1. cubic Sc2O3 (No. 206): DFT-HSE06 theoretical least direct gap 5.69 eV [experiment: band gap = 6.3 eV]
2. NaSbN2 (R3m): rev-vdW-DF2 theoretical least direct gap 1.67 eV
3. SrV3O9 (No. 20): DFT-HSE06 theoretical least direct gap 1.57 eV, theoretical band gap with spin-orbit coupling 1.54 eV
4. ordered W0.5Mo0.5S2 (No. 51): DFT-HSE06 theoretical least direct gap 2.06 eV [experiment: W0.5Mo0.5S2 (alloy, P63/mmc): smallest direct gap = 1.85 eV (photoluminescence)]
5. SnSe (No. 164): DFT-HSE06 theoretical least direct gap 1.52 eV, density 4.81 g/cm³ [experiment: SnSe (Pnma): density = 6.179 g/cm³; SnSe (orthorhombic (GeS-type, Pnma)): smallest direct gap = 1.07 eV (single crystal, 20 K, photoreflectance)]
6. GdAu3O6 (P63/mmc): DFT-HSE06 theoretical least direct gap 2.90 eV, theoretical band gap with spin-orbit coupling 2.88 eV
7. Mg3Be2N3F (No. 11): DFT-HSE06 theoretical least direct gap 3.19 eV, density 3.15 g/cm³, energy above competing phases 68 meV/atom
8. CsZn2SnP3 (No. 131): DFT-HSE06 theoretical least direct gap 0.43 eV
9. In2AsP (P2/m): r2SCAN+rVV10 theoretical least direct gap 0.83 eV
10. MgCrVF6 (No. 31): DFT-HSE06 theoretical least direct gap 3.42 eV
11. K2AgVSe4 (No. 70): DFT-HSE06 theoretical least direct gap 1.59 eV, theoretical band gap with spin-orbit coupling 1.44 eV
12. Ca3HgTi4O12 (No. 94): r2SCANh theoretical least direct gap 3.19 eV, theoretical band gap with spin-orbit coupling 3.14 eV, density 5.22 g/cm³, energy above competing phases 16 meV/atom
13. Ca9Hg11O20 (No. 2): r2SCAN0 theoretical least direct gap 4.75 eV, density 6.63 g/cm³
14. Mg3CdSe4 (P-43m): DFT-HSE06 theoretical least direct gap 3.03 eV
15. Tl2SrSb4Si4O20 (No. 162): rev-vdW-DF2 theoretical least direct gap 3.01 eV
16. SbAsS3 (No. 4): DFT-HSE06 theoretical least direct gap 2.29 eV, theoretical band gap with spin-orbit coupling 2.28 eV [experiment: SbAsS3 (amorphous): optical gap = 1.87 eV (film, 298 K, indirect allowed Tauc fit, after 532 nm laser illumination, optical transmission)]